When HfN (space group P63/mmc) is calculated with r2SCAN meta-GGA (remark: doubtful: it includes the strain energy of another functional's geometry), the formation energy is -1.87 eV/atom. Experiment gives HfN (Fm-3m) a formation enthalpy of -374 kJ/mol, or -1.94 eV/atom (298 K).
We ran GGA-PBE on Pb3ZrTi2O9 (space group Pm) (+0.8% biaxial strain in the (010) plane) and found that its energy relative to the unstrained cell is 0.450 meV/atom and its mean in-plane stress, positive in tension is 0.871 GPa.
We ran DFT-LDA on Ge₂PdPt (space group Pmn2₁) (remark: doubtful: it includes the strain energy of another functional's geometry) and found that its formation energy is -0.52 eV/atom.
We ran DFT-LDA on a 2D sheet of S₃SeSnTa (+1% biaxial strain in its plane) and found that its density of states within about 0.2 eV of the Fermi level is 0.366 states/eV per atom.
We ran SevenNet-0 (machine-learned potential) on RuTaO4 (space group P21/c) and found that its bulk modulus is 243 GPa.
When AlEuPtZn₂ (space group Imm2) is calculated with MACE-MPA-0 (machine-learned potential), the formation energy is -0.60 eV/atom.
When bcc Fe (space group Im3̄m) (+3% biaxial strain in the (111) plane) is calculated with GGA-PBEsol, the magnetic moment is 2.20 μB/atom. When unstrained Fe (Im-3m) is measured, the saturation moment per atom is 2.22 μB (from saturation magnetisation).
We ran GGA-PBEsol on orthorhombic perovskite LaO₃Sc (+1% biaxial strain in the (001) plane) and found that its volume is 13.3 Å³/atom. Experiment gives unstrained LaO3Sc (Pnma) a volume of 13.31 Å³/atom (diffraction).